Calculated properties

SevenNet-0 (machine-learned potential) run on TaAgCo2 (P4/mmm) finished: shear modulus (Hill average) = 42.37 GPa, Young's modulus (Hill average) = 117.3 GPa, elastic constant C11 = 216.5 GPa, elastic constant C12 = 116.0 GPa, elastic constant C13 = 165.6 GPa, elastic constant C33 = 228.6 GPa
r2SCAN meta-GGA run on In3Tl2AlSb6 (#21) finished: volume = 35 Å³ per atom
r2SCAN meta-GGA run on Ti4FeS8 (#12), at p = 5 GPa finished: lattice constant a = 10.87 Å, lattice constant b = 6.689 Å, lattice constant c = 7.874 Å, density = 3.998 g/cm³, mean distance to the nearest neighbour = 2.318 Å, shortest distance from Ti to its first shell of neighbours = 2.358 Å
r2SCAN+D3(BJ) run on MoSeS (C2/m), +2% biaxial strain in the (100) plane, other dimensions held finished: hole mass (harmonic mean over directions) = 0.761 m_e, energy relative to the unstrained cell = 11.49 meV/atom, mean in-plane stress, positive in tension = 4.805 GPa
GGA-PBE run on CdHgZn2S4 (#8), -1% (100) biaxial strain finished: calculated smallest direct gap = 0.870 eV
GGA-PBEsol run on Ge5C3 (#38), at p = 15 GPa finished: volume = 13 Å³ per atom
GGA-PBEsol run on La2VMoN4 (#187), lattice fixed to that of La2TiMoN4 finished: mean distance to the nearest neighbour = 2.240 Å, mean distance from the V site to its 6 nearest neighbours = 2.146 Å
GGA-PBEsol run on FeGaO2Cl2, nanosheet (remark: not the ground state) finished: density of states within about 0.2 eV of the Fermi level = 0.493 states/eV per atom, spin polarisation near the Fermi level = -32.15 %, largest spin moment on one atom = 3.686 μB
WC run on Ga2SeTe2 (#166) finished: density of states within about 0.2 eV of the Fermi level = 0.486 states/eV per atom
GGA-PBE run on CoPt2NiSi4 (Pm), -3% uniaxial strain along [001], other dimensions held finished: density of states within about 0.2 eV of the Fermi level = 0.264 states/eV per atom, energy relative to the unstrained cell = 11.68 meV/atom, uniaxial stress, positive in tension = -9.478 GPa
HSE06@PBE run on Mg2Zn3O5 (Imm2), +3.6% biaxial strain in the (010) plane finished: calculated band gap = 3.0 eV [expt.: Zn0.6Mg0.4O (alloy, wurtzite, P63mc): optical gap 4.35 eV (film, 298 K, direct-gap plot, excitonic edge, barrier layer, optical transmittance)]
PET-OMat-S (machine-learned potential) run on MoS2, nanosheet (remark: without LO-TO splitting) finished: highest zone-center phonon frequency = 460 cm⁻¹
SevenNet-l3i5 (machine-learned potential) run on RuIr2Ni3Si3 (#38) finished: lowest optical phonon at the zone centre (negative if imaginary) = 85.57 cm⁻¹
rev-vdW-DF2 run on SbAlO3 (#99), lattice fixed to that of SbFeO3 finished: mean electron effective mass = 0.34 electron masses
PET-OMat-S+D3(BJ) (machine-learned potential) run on AuCo4GaS8 (F-43m), at 4 GPa finished: volume = 15 Å³ per atom
GGA-PBE run on TaMnSb (#62) finished: formation energy = 0.1 eV per atom
GGA-PBE run on TaSbSe5 (#107) (remark: doubtful: it includes the strain energy of another functional's geometry) finished: formation energy = 0.1 eV per atom
GGA-PBEsol run on simple cubic As (remark: doubtful) finished: density of states within about 0.2 eV of the Fermi level = 0.403 states/eV per atom
GFN1-xTB (tight binding) run on PbSi5C3Ge3 (#156) finished: volume = 18 Å³ per atom
rVV10 run on ZnSn3O4 (#99) finished: hole mass (harmonic mean over directions) = 0.903 m_e
GGA-PBEsol run on Rb2PdC2 (#164) finished: density = 3.887 g/cm³, mean distance to the nearest neighbour = 2.154 Å, lattice constant a = 5.325 Å, lattice constant c = 5.242 Å, mean distance from the Rb site to its 12 nearest neighbours = 3.484 Å [expt.: a = 5.323, c = 5.299 Å (4 K, neutron powder diffraction)]
MACE-MPA-0 (machine-learned potential) run on Sb2InP3 (#187) finished: lowest optical phonon at the zone centre (negative if imaginary) = 57.36 cm⁻¹
MACE-MPA-0 (machine-learned potential) run on YPbPS (#123) finished: shear modulus (Hill average) = 34.38 GPa, Young's modulus (Hill average) = 88.24 GPa, elastic constant C11 = 111.5 GPa, elastic constant C12 = 69.75 GPa, elastic constant C13 = 25.70 GPa, elastic constant C33 = 146.0 GPa
GGA-PBE run on TaNb2CN2 (#44), +1% (010) biaxial strain finished: lattice constant a = 3.160 Å, lattice constant b = 4.387 Å, lattice constant c = 9.714 Å, density = 10.03 g/cm³, mean distance to the nearest neighbour = 2.178 Å, shortest distance from N to its first shell of neighbours = 2.200 Å
r2SCAN meta-GGA run on Cu2InScO4 (#10) finished: calculated smallest direct gap = 1.758 eV
PW91 run on IrCu3Al8 (#21) finished: density of states within about 0.4 eV of the Fermi level = 0.369 states/eV per atom
GGA-PBE run on Ni3HgIn (P63/mmc) finished: largest spin moment on one atom = 0.000 μB
GGA-PBE run on Ba2ScSbO6 (#123), P4/mmm chemical order, 33% hetero-pairs finished: calculated band gap = 0.5 eV [expt.: Ba2ScSbO6 (Fm-3m): band gap 4.2 eV (powder, diffuse reflectance)]
GGA-PBEsol run on Cd4AsPCl2 (#6), Pm chemical order, 46% hetero-pairs finished: volume = 28 Å³ per atom
GGA-PBE run on MoSe2, nanosheet, uniaxial strain ε_yy = +2.4%, y in-plane and ⊥ shortest lattice vector finished: calculated smallest direct gap = 1.370 eV
r2SCAN meta-GGA run on SiGe (#187), -1% (10-10) biaxial strain finished: lowest optical phonon at the zone centre (negative if imaginary) = 72.01 cm⁻¹
PW91 run on FeIrNi2 (#25), at p = 3 GPa finished: net magnetic moment = 1.0 μB per atom